When β-NaGaO₂ is calculated with r2SCAN+rVV10, the B0 is 83 GPa.
We ran r2SCAN+rVV10 on the Tb-Ir-In compound TbIrIn [#189] and found that its B0 is 125 GPa.
When lutetium zirconium tungsten oxide (Lu₇ZrW₈O₃₂) [#1] is calculated with r2SCAN+U, the B0 is 176 GPa.
We ran r²SCAN on manganese silicide (Mn₁₁Si₈) [#62] and found that its B0 is 140 GPa.
When bismuth selenide (Bi₈Se₉) [#166] is calculated with r2SCAN+D4, the B0 is 32 GPa.
When CaCu6O8 [Fm-3m] is calculated with r²SCAN, the B0 is 141 GPa.
When silver zinc gallium telluride (AgZnGaTe₃) [#81] is calculated with r2SCAN+rVV10, the B0 is 50 GPa.
When AlWO4 [C2/m] is calculated with r²SCAN, the B0 is 266 GPa.
When lithium calcium iridium germanide (LiCaIr₄Ge₄) [#123] is calculated with r²SCAN, the B0 is 127 GPa.
We ran r2SCAN+rVV10 on Cd5OS4 [I-4m2] and found that its B0 is 69 GPa.
When eitelite Na₂Mg(CO₃)₂ is calculated with r²SCAN, the B0 is 76 GPa. Measurements on it find a bulk modulus of 71.1 GPa (single crystal, synchrotron single-crystal XRD in a diamond-anvil cell to 13.7 GPa).
When Ge4 Li12 Na3 O16 Rb1 [#87] is calculated with r²SCAN, the B0 is 72 GPa.